- KBaI$_2$Br [Cmcm, No. 63]: r2SCAN+rVV10 calculated band gap E$_g$ 3.87 eV
- C$_{22}$H$_{13}$F [P2$_1$, No. 4]: HSE06 calculated band gap E$_g$ 3.09 eV
- CeMgPN [R-3m]: HSE06 calculated band gap E$_g$ 1.75 eV
- barium manganese carbonate (BaMn(CO$_3$)$_2$) [R$\bar{3}$, No. 148]: HSE06 calculated band gap E$_g$ 5.15 eV
- Sr$_3$Ti$_2$O$_5$F$_4$ [I4/mmm, No. 139]: HSE06 calculated band gap E$_g$ 3.09 eV [measured: band gap = 3.51 eV (powder, 295 K, diffuse reflectance)]
- palladium silver boride (Pd$_3$AgB) [Amm2, No. 38]: r2SCAN calculated band gap E$_g$ 0.00 eV
- hafnium zirconium silicide (HfZrSi$_2$) [Amm2, No. 38]: HSE06 calculated band gap E$_g$ 0.00 eV
- lithium cobalt selenide (LiCoSe$_2$) [P$\bar{3}$m1, No. 164]: HSE06 calculated band gap E$_g$ 1.10 eV